DFT results

* Rb3As in Fm-3m, no. 225: DFT-PBEsol mean atomic volume 37.0 Å3/atom
* InHgBi2P2 in Pm, no. 6: r²SCAN+SOC mean atomic volume 25.6 Å3/atom
* Ba6MgZnO8 in R32, no. 155: MACE-MPA-0 (machine-learned potential) mean atomic volume 19.5 Å3/atom
* In3Al2GaN6 in C2/m, no. 12: PET-OMat-S (machine-learned potential) mean atomic volume 10.9 Å3/atom
* Hf2Mn3Ga in R-3m, +0.5% biaxial strain in the (0001) plane: DFT-r2SCAN mean atomic volume 14.4 Å3/atom
* Li2HgCl4 in I-42m, no. 121, under 0.5 GPa: DFT-PBEsol mean atomic volume 23.4 Å3/atom
* YAlO3 in P2_1/m, no. 11: DFT (LDA) mean atomic volume 13.0 Å3/atom; vs experiment: YAlO3 (P63/mmc): volume 12.34 Å³/atom (diffraction)
* Fe3CoNi2 in P4/mmm: DFT-r2SCAN mean atomic volume 11.2 Å3/atom
* In3Al2AsSb4 in R3m, at 1 GPa: HSE12 mean atomic volume 30.6 Å3/atom
* Pb2SiGe3 in P3m1, no. 156: DFT-r2SCAN mean atomic volume 28.1 Å3/atom
* Ca2SSe in P4/mmm, no. 123: DFT-r2SCAN mean atomic volume 24.7 Å3/atom
* Sn5Ge2Si3 in R3m, no. 160, under 2 GPa: rev-vdW-DF2 mean atomic volume 27.9 Å3/atom